Formula & Space group & Case & Theory & Remark & Result & observed \\
\hline
Li2CO3 & C2/c & - & r2SCAN+D3(BJ) & doubtful & hole conductivity effective mass (directional harmonic mean) 2.519 m_e & - \\
tetragonal HfZrSn$_2$O$_8$ & P$\bar{4}$m2, #115 & - & GW (G₀W₀@PBEsol) & - & theoretical electronic band gap 4.93 eV & - \\
orthorhombic Ag$_2$TlVF$_7$ & Imma, #74 & - & PBE+U & - & unit-cell parameter a 7.633 Å; b 11.82 Å; c lattice constant 8.347 Å & - \\
cubic Na$_3$AsS$_4$ (sodium thioarsenate) & P$\bar{4}$3m, #215 & - & r2SCAN & - & mean atomic volume 40.0 Å3/atom & - \\
cubic LuFe$_2$ & Fd$\bar{3}$m, #227 & - & PBE & - & DOS within ~0.2 eV of E$_F$ 0.864 states/eV per atom; spin polarization near E$_F$ 20.30 %; highest spin magnetic moment among all atomic sites 1.702 Bohr magnetons & ordered moment = 1.69 μB (polycrystal, for Fe, 4.2 K, 57Fe spin-echo NMR) \\
hexagonal La$_4$P$_2$S$_3$ & P$\bar{6}$m2, #187 & - & MACE-MPA-0 (machine-learned potential) & - & compression modulus 54 GPa & - \\
orthorhombic HfTi$_3$O$_8$ & Cmmm, #65 & under uniaxial strain of +1.5% in the [010] direction & PBEsol & - & unit-cell parameter a 6.560 Å; b 6.693 Å; c lattice constant 5.998 Å; ρ 5.675 g/cm³; average nearest-neighbour interatomic distance 1.959 Å; minimum distance from Ti to its nearest neighbors 1.931 Å & - \\
orthorhombic InGaO$_2$ & Pna2$_1$, #33 & - & r2SCAN+rVV10 & - & theoretical minimum direct band gap 1.569 eV & - \\
NbWCSi & Pmm2 & - & PBE & - & mean atomic volume 13.7 Å3/atom & - \\
La5In3 & P63/mcm & - & r2SCAN & - & ρ 6.167 g/cm³; average nearest-neighbour interatomic distance 3.343 Å; unit-cell parameter a 9.482 Å; c lattice constant 7.186 Å; avg. NN distance at the In site (11 neighbors) 3.595 Å & - \\
orthorhombic C (carbon) & Fmmm, #69 & +2% uniaxial deformation along [100], cell otherwise fixed & HSE06 & - & theoretical electronic band gap 0.00 eV & unstrained C (diamond, Fd-3m): band gap = 5.5 eV \\
orthorhombic CoFe & Cmmm, #65 & under uniaxial strain of +0.5% in the [001] direction & PBE & - & theoretical electronic band gap 0.00 eV & unstrained CoFe (phase not stated): band gap = 0 eV (metallic, no gap) \\
hexagonal In$_2$GaAlO$_6$ & P$\bar{6}$m2, #187 & - & PBEsol & - & shear modulus (VRH average) 82.77 GPa; Hill Young's modulus E$_H$ 217.0 GPa; elastic stiffness constant C$_{11}$ 287.7 GPa; elastic stiffness constant C$_{12}$ 152.8 GPa; elastic stiffness constant C$_{13}$ 135.9 GPa & - \\
rhombohedral Sc$_2$CaHfO$_6$ & R$\bar{3}$, #148 & pressurized to 3 GPa & PBE & - & hole conductivity effective mass (directional harmonic mean) 2.935 m_e & - \\
hexagonal Al$_2$SeS & P$\bar{6}$m2, #187 & - & PBE+D3(BJ) & - & average electron effective mass 0.68 m_e & - \\
monoclinic Pb$_2$MoO$_5$ (dilead molybdate) & C2/m, #12 & under uniaxial strain of +2% in the [100] direction & optB88-vdW & - & mean atomic volume 18.3 Å3/atom & unstrained Pb2MoO5 (C2/m): volume = 17.19 Å³/atom (293 K, diffraction) \\
ordered Ba0.5Sr0.5HfO3 & #123 & under biaxial strain of +2% in the (100) plane, other dimensions fixed & GLLB-SC & - & theoretical electronic band gap 6.57 eV & - \\
PtNiGeSi & P21/m & - & PBE & - & DOS within ~0.2 eV of E$_F$ 0.371 states/eV per atom & - \\
tetragonal Mn$_2$CoFe & P4/mmm, #123 & - & r2SCAN & doubtful & ρ 7.866 g/cm³; average nearest-neighbour interatomic distance 2.481 Å; unit-cell parameter a 2.872 Å; c lattice constant 5.749 Å; avg. NN distance at the Fe site (8 neighbors) 2.502 Å & - \\
hexagonal MnSe (manganese selenide) & P6$_3$mc, #186 & - & PBE & not the ground state & elastic stiffness constant C$_{44}$ 11.98 GPa; highest spin magnetic moment among all atomic sites 4.391 Bohr magnetons; polycrystalline Poisson's ratio ν (Hill average) 0.381; polycrystalline longitudinal sound velocity 4.002 km/s; transverse sound velocity v$_t$ of the polycrystalline aggregate 1.756 km/s; Debye temperature from elastic wave velocities 198.7 K & MnSe (cubic, Fm-3m): Debye temperature = 360 K \\
monoclinic Nb$_4$Zr$_2$C$_3$ & C2/m, #12 & - & PET-OMAD-S (machine-learned potential) & - & compression modulus 160 GPa & - \\
trigonal Zn$_2$NiO$_3$ & P$\bar{3}$m1, #164 & - & PBE+U & - & highest spin magnetic moment among all atomic sites 1.772 Bohr magnetons & - \\
orthorhombic BaTiTe$_2$H$_2$ & Pmm2, #25 & - & PET-OMat-S (machine-learned potential) & - & compression modulus 54 GPa & - \\
cubic MnS$_2$ (manganese disulfide) & Pa$\bar{3}$, #205 & - & LDA & - & magnetic moment 0.33 μB per atom & - \\